| formula | symmetry | theory | remark | formation energy per atom [eV/atom] | lab value |
|---|---|---|---|---|---|
| hexagonal LiBeP | P63/mmc | DFT (r2SCAN) | - | -0.65 | - |
| cubic KSrSb | F-43m | SevenNet-l3i5 (machine-learned potential) | - | -0.69 | - |
| rhombohedral TaSi3C4 | R3m | DFT (PBEsol) | - | -0.06 | - |
| triclinic Be3ZnCd2S4Se2 | P1 | DFT (r2SCAN) | - | -0.97 | - |
| monoclinic In3Bi3S2Se2Te5 | Cm | PET-MAD-S 1.6+D3(BJ) (machine-learned potential) | - | -0.44 | - |
| rhombohedral cadmium monoxide (CdO) | R3m | hybrid DFT (HSE06) | - | -1.02 | CdO (Fm-3m): formation enthalpy -258.4 kJ/mol (298 K, Kubaschewski thermochemical tables) |
| tetragonal K4H3F | I4/mmm | RPA@r²SCAN | - | -0.95 | - |
| orthorhombic In2NSb | Pmc21 | r²SCAN+SOC | doubtful: it includes the strain energy of another functional's geometry | 0.07 | - |
| tetragonal Pt2GaSi | P4/mmm | PET-OMat-S (machine-learned potential) | - | -0.38 | - |
| monoclinic Pb2Sn2S3Te | Cm | MACE-MPA-0 (machine-learned potential) | - | -0.43 | - |
| BaPdZnAl | R3m | PET-OMat-S (machine-learned potential) | - | -0.49 | - |
| BaSrZr2O6 | I-42m | r²SCAN+D3(BJ)-ATM | - | -3.63 | - |
| trigonal In2Al4P3As3 | P3m1 | DFT (PBEsol) | - | -0.38 | - |
| cubic NiPd3Si8 | Pm-3m | r²SCAN+rVV10 | doubtful: it includes the strain energy of another functional's geometry | -0.20 | - |
| monoclinic HfSn2GeO8 | C2/m | DFT (PBEsol) | - | -2.20 | - |
| rhombohedral RaGa2H6 | R3m | DFT (PBEsol) | - | -0.10 | - |
| CaMgIn2I6 | Pm | DFT (LDA) | doubtful: it includes the strain energy of another functional's geometry | -1.24 | - |
| monoclinic Ga2SeTe2 | Cc | GAM | - | -0.39 | - |
| tetragonal Ru3Zn | I4/mmm | r²SCAN+SOC | - | 0.15 | - |
| Ag2CdGeTe2Se2 | C2 | AM05 | doubtful: it includes the strain energy of another functional's geometry | -0.20 | - |
| tetragonal BaSrTi2N4 | I-4 | r²SCAN+D3(BJ)-ATM | - | -1.51 | - |
| tetragonal BaNiPF | P4/nmm | DFT (PBEsol) | - | -1.97 | - |
| orthorhombic Rh2CdZn3 | Cmmm | DFT (r2SCAN) | - | -0.32 | - |
| tetragonal Hf4FeNi | P4/mmm | AM05 | - | -0.23 | - |